Simulation summary

1. Ca₃Al₂Te₆ (#146), -1% isotropic strain within the (0001) plane: hybrid DFT (HSE06) calculated band gap 1.62 eV
2. PtAl5 (I4/mcm): DFT (LDA) calculated band gap 0.00 eV
3. cubic rubidium tantalate: PBEsol+SOC calculated band gap 1.86 eV
4. AgPS (#62), under 1.5 GPa: DFT (PBEsol) calculated band gap 0.00 eV
5. InHOS (P21/m): DFT (r2SCAN) calculated band gap 1.98 eV
6. Pb4SnSSe4 (R3m): DFT (PBEsol) (remark: doubtful: the gap is so narrow that the bands may be crossed or inverted) calculated band gap 0.05 eV
7. InPS₃Se (#1), +1.5% [001] uniaxial strain: GW (G0W0@HSE06) calculated band gap 3.73 eV
8. lead scandium niobate (#123), constrained to the Pb₂AlNbO₆ lattice: DFT (PBEsol) calculated band gap 1.04 eV [experiment: unstrained Pb2ScNbO6 (alloy, Pm-3m): band gap = 3.2 eV (optical absorption edge)]